Computed values

PBE predicts that HfZrTiN3 (space group P3m1) has a lattice constant a of 3.170 Å and a lattice constant c of 7.704 Å.

PBEsol gives ordered AgIn0.5Ga0.5Se2 (space group I-4) a lattice constant a of 5.984 Å and a lattice constant c of 11.51 Å.

PBEsol gives La3InC (space group Pm-3m) a lattice constant a of 5.165 Å. As measured, it has a = 5.2 Å (powder X-ray diffraction).

PBEsol predicts that ordered Ba0.5Ca0.5HfO3 (space group I-42m) has a lattice constant a of 5.725 Å, a lattice constant c of 8.318 Å, a density of 7.680 g/cm³, a mean distance to the nearest neighbour of 2.186 Å and a mean distance from Hf to its 6 nearest neighbours of 2.083 Å.

PBE+D3(BJ) predicts that an I-for-Se substitution (I(Se)) (site 2 of 7) in ordered WSe1.75Te0.25 (space group P3m1) (on 1 of 21 sublattice sites) has a lattice constant a of 3.308 Å, a lattice constant c of 26.00 Å, a mean distance from the doped site to its 3 nearest neighbours of 2.760 Å and a change in volume per atom of 0.802 %.

PBE+D3(BJ) predicts that Bi4Sb2Te9 (space group C2/m) has a lattice constant a of 22.59 Å, a lattice constant b of 4.346 Å, a lattice constant c of 10.38 Å, a density of 7.483 g/cm³, a mean distance to the nearest neighbour of 3.060 Å and a β of the conventional cell of 103.9 °.

PBE predicts that a B-for-C substitution (B(C)) (next to 1 Nb, 2 Ta and 3 Ti) in Ti2NbTa2C5 (space group C2/m) (20% B doping) has a lattice constant a of 10.45 Å, a lattice constant b of 3.149 Å, a lattice constant c of 7.714 Å, a mean distance from the doped site to its 6 nearest neighbours of 2.248 Å and a change in volume per atom of 1.824 %.

PBE predicts that a Ga-for-Zn substitution (Ga(Zn)) (site 3 of 4) in ordered Mg0.2Zn0.8O (space group R3m) (25% Ga doping) has a lattice constant a of 3.308 Å, a lattice constant c of 40.14 Å, a mean distance from the doped site to its 4 nearest neighbours of 1.998 Å and a change in volume per atom of 2.674 %.

PBEsol gives Si2CN4 (space group Aea2) a lattice constant a of 5.502 Å, a lattice constant b of 13.98 Å and a lattice constant c of 4.867 Å. Experiment gives Si2CN4 (Aea2) a = 5.44, b = 13.58, c = 4.81 Å (powder, diffraction, on the paper's own axes).

PBE gives a Zn-for-Al substitution (Zn(Al)) in ordered Ga0.5Al0.5P (space group R3m) (on 1 of 7 sublattice sites) a lattice constant a of 3.883 Å, a lattice constant c of 19.15 Å, a mean distance from the doped site to its 4 nearest neighbours of 2.377 Å and a change in volume per atom of -0.163 %.

PBE predicts that Ca4PAsI2 (space group C2/m) has a lattice constant a of 15.20 Å, a lattice constant b of 4.355 Å, a lattice constant c of 7.548 Å, a density of 3.504 g/cm³, a mean distance to the nearest neighbour of 3.003 Å and a β of the conventional cell of 99.53 °.

r2SCAN gives ordered Cd0.25Hg0.25Zn0.5S (space group P3m1) a lattice constant a of 3.970 Å, a lattice constant c of 13.22 Å, a density of 5.265 g/cm³, a mean distance to the nearest neighbour of 2.407 Å and a mean distance from Zn to its 4 nearest neighbours of 2.381 Å.